PBE gives the trigonal ordered Ga₀.₅Al₀.₅As₀.₅Sb₀.₅(11-20) surface (P3m1) (6.3 Å film) a calculated band gap of 0.47 eV.

PET-MAD-S 1.6 (machine-learned potential) gives a neutral Hf vacancy in tetragonal Hf₂TiN₃ (I4/mmm) (30-atom cell, from the pure elements) a defect formation energy of 2.22 eV.

LDA gives the (10-11) surface of hexagonal diamond Sn (P63/mmc) (8.8 Å film, hydrogen-capped) a calculated direct band gap of 0.584 eV. Experimentally, bulk Sn (Fd-3m) has a band gap of 0 eV (at an unstated temperature).

PBE gives the orthorhombic ordered CuGa₀.₅Al₀.₅O₂(001) surface (Pnnm) (5.8 Å film) (remark: doubtful: it includes the strain energy of another functional's geometry) a γ_surf of 0.98 J/m2.

HSEsol predicts that the (010) surface of Pb2ZrTiO6 (Amm2) (12.0 Å film) has a calculated direct band gap of 3.425 eV.

PBEsol predicts that Bi on the Sn site (site 1 of 2) in trigonal ordered KSn₀.₅Ge₀.₅Sb (P3m1) (1 in 8) has a ΔE_sub of 0.57 eV.

PET-OMat-S (machine-learned potential) gives CsRbSn4Cl5Br5 (P1) a bulk modulus B of 6 GPa.

PBE gives rhombohedral Cu₂NiTi₃S₈ (R-3m) a N(E) within ~0.4 eV of EF of 0.420 states/eV per atom, a degree of spin polarisation around EF of 10.76 % and a max. atomic spin moment ms of 0.759 μB.